Calculated properties

When BaCeAuTe3 [Cmcm] is calculated with DFT-r2SCAN, the largest single-site spin moment (m_max) is 0.990 μ_B. When BaVF6 [R-3m] is calculated with DFT (LDA), the largest single-site spin moment (m_max) is 0.922 μ_B. We ran HSE12 on Cs3RbIr2Cl2Br10 [Pmm2] (at 8 GPa) (remark: doubtful: the run may have ended in a false, metastable or unconverged electronic or spin state) and found that its largest single-site spin moment (m_max) is 0.005 μ_B. When Tl2MnSnTe4 [I-42m] is calculated with BLYP, the largest single-site spin moment (m_max) is 4.489 μ_B. When Ba2LaRuO6 [R-3] (-1.6% uniaxial strain along [1-100]) is calculated with DFT-PBEsol, the largest single-site spin moment (m_max) is 1.498 μ_B, the strain energy is 0.043 meV/atom and the uniaxial stress σ (positive in tension) is 0.035 GPa. In the lab, unstrained Ba2LaRuO6 (P-1) shows an ordered moment of 1.96 μB (powder, for Ru, neutron diffraction). We ran DFT-PBEsol on Li2NiBr5 [Cm] (+1.6% biaxial strain in the (010) plane, other dimensions held) and found that its largest single-site spin moment (m_max) is 0.309 μ_B, its strain energy is 1.323 meV/atom and its average in-plane stress (tensile positive) is 0.580 GPa. When ZnCoS2 [P-4m2] is calculated with TASK, the largest single-site spin moment (m_max) is 2.372 μ_B. We ran DFT-r2SCAN on RuTiTaO6 [P4_2nm] (-1% biaxial strain in the (001) plane) and found that its largest single-site spin moment (m_max) is 0.822 μ_B, its strain energy is 2.554 meV/atom and its average in-plane stress (tensile positive) is -3.424 GPa.